Calculated properties

At the PBEsol ΔSCF, scaled to measurement level, LaLuO3 (R-3) (site: La1) shows an estimated energy of Ce³⁺'s lowest 4f-5d absorption of 1.44 eV.
According to r2SCAN+rVV10, CaAu3Ga4(111) surface (P4/mmm) (remark: perhaps lowered by a distortion) has a surface energy of 1.0 J/m².
According to r2SCAN, BaMgC (P4/nmm) has a density of 3.77 g/cm³, an energy above competing phases of 405 meV/atom, a cohesive energy of 3.49 eV/atom and a states at Fermi level of 0.45 per eV per atom.
At the r2SCAN level, Ti3Au2B4 (P-3m1) shows a volume of 12 Å³ per atom.
At the band alignment in G0W0 (on r2SCAN's bands) level, TlGeAsO6(11-21) surface (P321) shows an ionisation energy by G0W0 of 9.09 eV and an electron affinity by G0W0 at the most stable face of 6.44 eV.
According to r2SCAN, K2Zr4O3N3 (P-3m1) has a magnetic moment of 0.0 μB per atom.
According to r2SCAN, LiSrCaMg2AlN4 (P2/m) has a magnetic moment of 0.0 μB per atom.
According to r2SCAN+rVV10, KNiGe (P4/nmm) has a shear modulus of 14 GPa and a Young's modulus of 36 GPa.
At the r2SCAN+rVV10 level, Sr3Au2 (R-3) shows a formation energy of -0.7 eV per atom.
According to r2SCAN+rVV10, MgBe4Se2S3 (Cmc21) has a volume of 17 Å³ per atom.
At the r2SCAN level, the (0001) surface of K4B9C14N5 (R3) (remark: may be polar) shows a surface energy of 0.5 J/m².
At the r2SCAN level, Ti4Al2Sb(001) surface (P4/nmm) shows a surface energy of 0.9 J/m².
According to HSE06+D3, Cs7AsS2 (Immm) has a calculated least direct gap of 1.20 eV, a calculated band gap with spin-orbit coupling of 1.04 eV, a density of 4.28 g/cm³ and an energy above competing phases of 47 meV/atom.
At the r2SCAN+rVV10, against HSE06's band edges level, interstitial H in Zn3BeTe4 (Pmn21) shows a defect's donor level, below the conduction-band bottom of 2.04 eV, a defect's acceptor level, above the valence-band top of 0.54 eV, a defect's deepest level, from the nearer band edge of 0.54 eV and a formation energy of interstitial H⁺ at the valence-band top of 1.44 eV.
According to r2SCAN+rVV10, Ag2BeSnTe4 (I-42m) has a formation energy of -0.2 eV per atom.
At the r2SCAN level, AcTaO4(001) surface (I41/a) shows a surface energy of 0.8 J/m².
At the r2SCAN level, ReRhIr2 (Cmcm) shows a magnetic moment of 0.0 μB per atom.
According to r2SCAN, Ti2ZnN (C2/m) has a formation energy of -1.1 eV per atom.
According to r2SCAN, La5Al3Ti3O18(111) surface (C2/m) has an ionization energy of 5.8 eV.
According to r2SCAN+rVV10, CsDyTe4 (P4/nbm) has a formation energy of -1.1 eV per atom.
At the r2SCAN level, KZn2H5 (Pnma) shows a formation energy of -0.1 eV per atom.
At the r2SCAN level, HfC (P63/mmc) shows a volume of 12 Å³ per atom.
According to r2SCAN+rVV10, BaAg2SiSe4 (I-42m) has a formation energy of -0.9 eV per atom.
At the rev-vdW-DF2 level, Ta6RhS2(001) surface (I4/mmm) shows a work function of 4.2 eV.
At the r2SCAN+rVV10 level, HgZn3Te4 (P3m1) shows a calculated band gap of 0.9 eV.
At the a learned potential, on slabs that it relaxed and DFT didn't level, Rb2HgSe2 (C2/m) shows a mean surface energy of the equilibrium shape, from slabs that a learned potential relaxed and DFT didn't of 0.17 J/m², a share of the equilibrium shape on its main form of face, from slabs that a learned potential relaxed and DFT didn't of 62 %, a flatness of the equilibrium shape, from slabs that a learned potential relaxed and DFT didn't of 1.23, an elongation of the equilibrium shape, from slabs that a learned potential relaxed and DFT didn't of 1.02 and a sphericity of the equilibrium shape, from slabs that a learned potential relaxed and DFT didn't of 0.80.
At the r2SCAN level, KPt5Ge2 (I4/mcm) shows a formation energy of 0.1 eV per atom.
According to r2SCAN+D4, SbTe5 (C2) has a volume of 35 Å³ per atom.
According to r2SCAN+rVV10, Cu9Mg2GaSn4Te16 (P-42m) has a volume of 29 Å³ per atom.
According to PBEsol, MgAl2Si10O24 (P1) has a magnetic moment of 0.0 μB per atom.
According to PBEsol, Ti3BO(031) surface (Pmn21) has a surface energy of 2.5 J/m².
According to r2SCAN, TaGa3(11-20) surface (P6/mmm) has a surface energy of 1.1 J/m².